Computed values

Li$_{3}$Na$_{3}$Po$_{2}$Te (Imm2) (+1.5% strain applied along the [001] axis) was studied in PBEsol+D3(BJ), where its calculated min. direct gap equals 1.926 eV. B1 aluminum nitride ((111) biaxial strain, ε = -1.5%) was studied in r2SCAN, where its calculated min. direct gap equals 6.946 eV. As measured, AlN (F-43m) has a smallest direct gap of 5.93 eV (film, spectroscopic ellipsometry). Within PBEsol, Al$_{6}$Si$_{5}$ (R$\bar{3}$c) ((0001) biaxial strain, ε = -2.4%) is found to have a calculated min. direct gap of 0.719 eV. Within HISS, BaNiO3 (P63mc) (under uniaxial strain of +3% in the [11-20] direction, other dimensions fixed) is found to have a calculated min. direct gap of 3.801 eV. ordered Sn$_{0.6}$Ge$_{0.4}$S$_{2}$ (P$\bar{3}$m1) ((0001) biaxial strain, ε = -1.6%) was studied in LDA, where its calculated min. direct gap equals 0.951 eV. Within HSEsol, Ga$_{4}$NP$_{3}$ (Pmm2) is found to have a calculated min. direct gap of 0.659 eV. ordered Mg$_{0.5}$Cd$_{0.5}$S$_{0.5}$Se$_{0.5}$ (P3m1) was studied in HSE06, where its calculated min. direct gap equals 2.409 eV. Within LDA, MgRb$_{2}$Se$_{4}$Sn (I$\bar{4}$) is found to have a calculated min. direct gap of 1.755 eV.